Simulation summary

Crystal  Space group  System  Functional  Remark  Result  experiment
LaRu2In2B  P4/mmm  Ga-for-B substitution, substituted fraction x = 1/4  DFT-PBEsol  -  DOS near EF (about ±0.4 eV) 0.437 states/eV per atom  -
cubic elpasolite Cs2KInCl6  -  -  DFT-HSE06  -  calculated band gap Eg 5.05 eV  -
HfNbC  Cm  -  DFT-PBEsol  -  volume per atom 14.7 Å³/atom  -
rock-salt NbC  Fm-3m  Cr substituting for Nb, 1 in 16  DFT-r2SCAN  -  DOS near EF (about ±0.4 eV) 0.369 states/eV per atom; electron spin polarization in an energy window around EF 4.71 %; largest atomic spin magnetic moment 2.333 μ_B  -
HfTi3Mo4N4  I4mm  -  DFT-r2SCAN  -  mass density 8.661 g/cm3; mean NN distance 2.110 Å; unit cell dimension a 4.379 Å; c-axis lattice parameter 15.24 Å; average distance d_avg from Hf to the 5 nearest atoms 2.188 Å; average distance d_avg from Ti to the 5 nearest atoms 2.171 Å  -
Ge2BiInTe5  P3m1  neutral Ge-on-In antisite, periodic cell with 36 atoms  DFT-HSE06  -  DOS near EF (about ±0.4 eV) 0.158 states/eV per atom  -
Pt5AgZn6  Cmmm  (010)-oriented surface, film 6.0 angstroms in thickness  r2SCAN+SOC  doubtful  E_vac − EF 4.80 eV  -
BaSrAg2Sn12  I4/mmm  -  DFT-r2SCAN  -  DOS near EF (about ±0.4 eV) 0.391 states/eV per atom; BaAgSn6–SrAgSn6 mixing energy (P4/mmm endmembers as reference) 0.197 meV atom⁻¹  -
Ag2Zn3Ga2  C2/m  (001)-oriented surface, film 13.0 angstroms in thickness  DFT-PBEsol  -  E_vac − EF 4.48 eV  -
Sb2Se2Te  R-3m  Br-for-Te substitution, substituted fraction x = 1/7  r2SCAN+D4  -  substitution energy -0.47 eV  -
FeZn2Al6  P-62m  -  PBEsol+DMFT  -  highest long-lived on-site d-electron moment in the paramagnetic (PM) phase 0.169 μ_B; largest instantaneous d-shell magnetic moment 1.611 μ_B; quasiparticle mass enhancement 1/Z 1.095  -
GaSnTe  R-3m  -  DFT (LDA)  -  bulk modulus B0 33 GPa  -
BaTeSe  Imm2  neutral Se-on-Te antisite (4-fold site), periodic cell with 36 atoms  rev-vdW-DF2  -  DOS near EF (about ±0.4 eV) 0.182 states/eV per atom  -
ZrMn6AlIn3Sn2  P-6m2  -  BEEF-vdW  -  magnetic moment per atom 1.22 μB/atom  -
Zn3V2O8  Cmce  Hf-for-vanadium substitution, substituted fraction x = 1/4  mBJ  -  largest atomic spin magnetic moment 0.176 μ_B  -
MgNi2P2  I4/mmm  -  HISS  -  DOS near EF (about ±0.4 eV) 0.279 states/eV per atom  -
Ca3La3Pd4  C2  neutral La-on-Pd antisite (site 3 of 3), periodic cell with 30 atoms  DFT-PBEsol  -  DOS near EF (about ±0.4 eV) 0.845 states/eV per atom  -
CuFe2S3  Pnma  (010)-oriented surface, film 9.6 angstroms in thickness  DFT-PBEsol  doubtful: this method may have relaxed the cell to another structure than the given one  E_surf 0.92 J m⁻²  -
Mg3Zn2In  P4/mmm  (110) surface, 9.2 Å film  HISS  doubtful  DOS near EF (about ±0.2 eV) 0.403 states/eV per atom  -
Sr2In2O5  C2/m  (100)-oriented surface, film 14.4 angstroms in thickness  r2SCAN+rVV10  -  E_surf 0.84 J m⁻²  -
Zr3IrGa5  P-62m  (10-10)-oriented surface, film 17.2 angstroms in thickness  DFT-HSE06  -  calculated band gap Eg 0.00 eV  -
BaCd  -  (110)-oriented film, thickness of about 9 Å, with substitution of the outermost Ba by Y  DFT (LDA)  -  DOS near EF (about ±0.2 eV) 1.205 states/eV per atom  -
Ca3SeTe2  P-3m1  -  DFT (LDA)  -  electron effective mass 0.34 m0  -
RbNa2NiO2  I4/mmm  (100)-oriented surface, film 4.6 angstroms in thickness  PBEsol+DMFT  -  highest long-lived on-site d-electron moment in the paramagnetic (PM) phase 1.049 μ_B; largest instantaneous d-shell magnetic moment 1.208 μ_B  -
Ni6Cu3Sn2Sb  P-3m1  (10-10)-oriented surface, film 3.6 angstroms in thickness  PBEsol+DMFT  -  highest long-lived on-site d-electron moment in the paramagnetic (PM) phase 0.184 μ_B; largest instantaneous d-shell magnetic moment 0.987 μ_B; quasiparticle mass enhancement 1/Z 1.534  -
Ta2Se  P4/nmm  Sb substituting for Ta (13-fold site), 25% Sb  HSE06+D3(BJ)  doubtful: the average over energy may be far from the value at the Fermi level itself, and can even change the other way  DOS near EF (about ±0.4 eV) 0.440 states/eV per atom  -
Hf5ZrC6  P-3m1  neutral vacant C site (site 1 of 3), 36-atom cell, chemical potentials of the pure elements  DFT-PBEsol  -  ΔEf 1.01 eV  -
CuSiO3  P21/m  Co-for-Cu substitution, substituted fraction x = 1/6  B1WC  not the ground state  calculated maximum bandgap in the neighbourhood of the Fermi energy 2.551 eV; calculated E_gap (HOMO-LUMO) 2.551 eV; total spin moment per cell 8 μ_B; largest atomic spin magnetic moment 2.678 μ_B  undoped CuSiO3 (dehydrated dioptase, R-3): band gap = 3.52 eV (powder, 300 K, UV-VIS reflectance)
ZnGeAs2  P-4m2  -  optPBE-vdW  -  DOS near EF (about ±0.4 eV) 0.081 states/eV per atom  -
Mg2BiN  R-3m  (11-20)-oriented surface, film 9.9 angstroms in thickness  DFT-PBEsol  -  DOS near EF (about ±0.2 eV) 0.372 states/eV per atom  -
Hf3Rh2PdGaAl2  Cm  Co-for-Rh substitution, substituted fraction x = 1/6  DFT-r2SCAN  -  DOS near EF (about ±0.4 eV) 0.436 states/eV per atom  -
TiNb2Ge2  P4/mbm  (100)-oriented surface, film 6.7 angstroms in thickness  DFT-r2SCAN  -  E_vac − EF 4.04 eV  -